DFT results

HISS+SOC predicts that a (10-10) film of MgScCu2 (about 11 Å thick (on the ordered crystal's own axes), with Ag for the outermost Cu) has a D(E) averaged from about 0.2 eV below to about 0.2 eV above EF of 0.484 states/eV per atom.
DFT (r2SCAN) predicts that the (110) surface of Ta3Mo4Cr (space group P4/mmm) (6.7 Å film) has a work function Φ of 4.70 eV.
AM05 gives a slab model of the (0001) surface of intermetallic Mn2Bi3 (~9 Å thick, outermost Mn replaced by Ti) a D(E) averaged from about 0.2 eV below to about 0.2 eV above EF of 0.662 states/eV per atom, a spin polarization P close to the Fermi level of -29.60 % and a largest on-site spin moment of 3.157 μB.
hybrid DFT (HSE06) predicts that the (100) face of tetragonal platinum germanide (Pt8Ge) (space group I4/mmm) (d_slab = 16.5 Å) has a calculated band-gap energy of 0.00 eV.
r2SCAN+rVV10 gives a neutral Ru vacancy (V_{Ru}) (site 2 of 2) in orthorhombic intermetallic Ru3CoRh2Al6 (space group Cmmm) (36 atoms per supercell, pure elements as reference) (remark: doubtful: it includes the strain energy of another functional's geometry) an energy of formation of 2.16 eV.
HISS+SOC predicts that Hf2Pt2AlSb (space group I-42d) has an average electron effective mass of 0.65 m₀.
TASK predicts that the (10-10) face of trigonal lithium rhodium sulfide (LiRhS2) (space group P-3m1) (d_slab = 6.2 Å) has an E_vac − E_VBM of 5.67 eV.
DFT (PBEsol) predicts that Sc15Mo3N16F2 (space group C2) (middle pair) has a D(E) averaged from about 0.4 eV below to about 0.4 eV above EF of 0.288 states/eV per atom and a pairwise interaction energy ΔE_int (positive = repulsive) of 0.811 eV.
hybrid DFT (HSE06) predicts that the (010) face of monoclinic intermetallic Ca3PdCu (space group P2_1/m) (d_slab = 8.3 Å) has a work function Φ of 2.95 eV.
DFT (PBEsol) predicts that hexagonal intermetallic Sc6MnBi2 (space group P-62m) has a D(E) averaged from about 0.4 eV below to about 0.4 eV above EF of 0.811 states/eV per atom, an arithmetic mean of the Voigt and Reuss shear moduli of 46.62 GPa, a VRH Young's modulus of 115.5 GPa, a c11 of 132.8 GPa, a c12 of 45.05 GPa and a c13 of 48.07 GPa.
r2SCAN+D3(BJ)-ATM gives Te substituting for Bi (site 2 of 2) in LaY5Bi6 (space group C2/m) (1 in 18) (remark: doubtful) a D(E) averaged from about 0.4 eV below to about 0.4 eV above EF of 0.164 states/eV per atom.
vdW-DF gives the (100) face of tetragonal intermetallic SrCa2Ga2 (space group I4/mmm) (d_slab = 9.7 Å) (remark: doubtful: it includes the strain energy of another functional's geometry) a surface energy per unit area of 0.68 J m⁻².
r2SCAN+D3(BJ) predicts that a Sb-on-Se substitution (Sb_{Se}) (site 1 of 4) in monoclinic S4 Se4 Ta1 W3 (space group Cm) (with 25% antimony) has a lattice parameter along the a axis of 26.58 Å, a b-axis length of 3.219 Å, a c-axis length of 5.665 Å, an average distance from the dopant site to its 3 nearest neighbors of 2.859 Å and a volume change per atom of 3.058 %.
vdW-DF3-opt2 predicts that the (001) surface of ZrIr (space group Cmcm) (8.6 Å film) (remark: doubtful: it includes the strain energy of another functional's geometry) has a surface energy per unit area of 2.27 J m⁻².
GW (G₀W₀@r2SCAN) predicts that cinnabar-type mercury(II) oxide has a calculated width of the largest electronic gap close to EF of 2.832 eV and a calculated highest occupied to lowest unoccupied eigenvalue gap of 2.832 eV. In experiments on HgO (Pnma), the band gap is 2.19 eV (powder, photoconductivity).
r2SCAN+rVV10 gives a Se-on-O substitution (Se_{O}) (2-fold site) in trigonal Ba3 Ca1 Ge2 O8 (space group P-3m1) (substitution level 1/16) (remark: doubtful: it includes the strain energy of another functional's geometry) a substitutional energy of 3.06 eV.
DFT (PBEsol) gives a Fe-on-Pd substitution (Fe_{Pd}) in hexagonal titanium palladium germanide (TiPdGe) (space group P-62m) (substitution level 1/9) a D(E) averaged from about 0.4 eV below to about 0.4 eV above EF of 0.616 states/eV per atom, a spin polarization P close to the Fermi level of 0.02 %, a total spin magnetic moment of the cell of 0.925 μB and a largest on-site spin moment of 1.003 μB.
DFT (PBEsol) gives Ti substituting for Hf (site 2 of 2) in Hf5NbN6 (space group R32) (1 in 20) a D(E) averaged from about 0.4 eV below to about 0.4 eV above EF of 0.284 states/eV per atom.
PET-MAD-S 1.6+D3(BJ) (machine-learned potential) gives orthorhombic Cd3 Mg2 Se2 Te3 (space group Imm2) a bulk modulus B0 of 42 GPa.
r2SCAN+rVV10 predicts that a Cd-on-Ag substitution (Cd_{Ag}) in rhombohedral Ag3 S3 Se1 V1 (space group R3m) (substitution level 1/12) (remark: doubtful: it includes the strain energy of another functional's geometry) has a substitutional energy of -0.60 eV.
DFT (PBEsol) gives the (100) face of tetragonal cesium strontium chloride (space group P4/mbm) (d_slab = 7.8 Å) a CBM depth below vacuum of 1.87 eV.
hybrid DFT (HSE06) predicts that Tl substituting for In (3-fold site) in Ba2AgIn2 (space group C2/m) (1 in 12) has a substitutional energy of 0.17 eV.
rev-vdW-DF2 gives the (110) surface of MnP-type PdSi (space group Pnma) (7.3 Å film) a D(E) averaged from about 0.2 eV below to about 0.2 eV above EF of 0.313 states/eV per atom.
DFT (PBEsol) predicts that a neutral Ge vacancy (site 1 of 5) in Ge5Si7C4 (space group P1) (32-atom cell, from the pure elements) (remark: doubtful: a label or description may not fit the structure that was computed) has an energy of formation of 0.09 eV.
DFT (PBEsol) predicts that the (10-10) face of hexagonal Cl2 I1 Na1 (space group P6_3/mmc) (d_slab = 3.8 Å) has a surface energy per unit area of 0.08 J m⁻².
DFT (r2SCAN) predicts that the (010) face of orthorhombic intermetallic TaWMo2 (space group Immm) (d_slab = 6.7 Å) has a work function Φ of 4.76 eV.
hybrid DFT (HSE06) gives tetragonal rubidium cobalt fluoride (Rb2CoF4) (space group I4/mmm) a largest on-site spin moment of 2.776 μB.
DFT (r2SCAN) gives MgY2Ni9 (space group R3m) a c13 of 90.46 GPa, a c33 of 258.4 GPa, a c44 of 63.27 GPa, a largest on-site spin moment of 0.412 μB, a VRH Poisson's ratio of 0.306 and a polycrystalline longitudinal sound velocity of 5.600 km/s.
PET-OMAD-S+D3(BJ) (machine-learned potential) predicts that tetragonal barium gallium aluminum sulfide (BaGaAlS4) (space group P4/nbm) has an arithmetic mean of the Voigt and Reuss shear moduli of 19.28 GPa, a VRH Young's modulus of 49.27 GPa, a c11 of 64.53 GPa, a c12 of 16.92 GPa, a c13 of 19.30 GPa and a c33 of 99.08 GPa.
BEEF-vdW predicts that a Ta-on-Nb substitution (Ta_{Nb}) in tetragonal intermetallic HfNb2Mo3 (space group P4/mmm) (substitution level 1/8) (remark: doubtful: it includes the strain energy of another functional's geometry) has a substitutional energy of -0.09 eV.
DFT (LDA) predicts that the (101) surface of Y3Ag2In (space group P4/mmm) (6.8 Å film) has a work function Φ of 3.72 eV.
DFT (PBEsol) gives the (11-20) face of hexagonal lithium strontium phosphide (LiSrP) (space group P-6m2) (d_slab = 8.5 Å) an E_vac − E_VBM of 2.88 eV.